{"formula": "cubic Cs2MgFeC6N6", "sg": "Fm-3m", "case": "substitutional Al on the C site, 1 in 12", "xc": "hybrid DFT (HSE06)", "mean nearest-neighbor distance dNN of the dopant site [Å]": 1.726, "change in cell volume per atom [%]": 2.273}
{"formula": "L12 Ni3Fe", "case": "substitutional Pd on the Fe site, 1 in 8", "xc": "WC", "density of states within about 0.4 eV of the Fermi energy [states/eV per atom]": 0.903, "DOS spin polarization near EF [%]": -56.77, "net spin magnetization integrated over the cell [μB]": 35.37, "maximum local spin moment [μB]": 2.906}
{"formula": "orthorhombic ordered In0.2Ga0.8As0.8Sb0.2", "sg": "Imm2", "xc": "DFT-PBEsol", "incompressibility [GPa]": 62}
{"formula": "monoclinic nickel(II) tungstate", "xc": "B3LYP", "remark": "not the ground state", "computed width of the largest electronic gap close to EF [eV]": 3.752, "computed E_gap (HOMO-LUMO) [eV]": 3.752, "maximum local spin moment [μB]": 1.733, "expt.": "band gap = 2.97 eV (wolframite), ordered moment = 2.25 μB (for Ni, by neutron diffraction, on a single crystal)"}
{"formula": "Al2BiSbO8", "sg": "Cmmm", "case": "(010) surface, 9.8 Å film", "xc": "TASK", "computed lowest direct bandgap [eV]": 1.500}
{"formula": "Ti4Ir2Co", "sg": "R-3m", "xc": "vdW-DF2", "net spin moment [μ_B/atom]": 0.09}
{"formula": "Hf2Ti2SnS10", "sg": "C2/m", "case": "sheet, 1 layer", "xc": "rVV10", "E_form [eV/atom]": -1.23}
{"formula": "tetragonal Ru3CoAl4", "sg": "I4/mmm", "case": "(100) surface, 10.4 Å film", "xc": "hybrid DFT (HSE06)", "computed band gap [eV]": 0.00}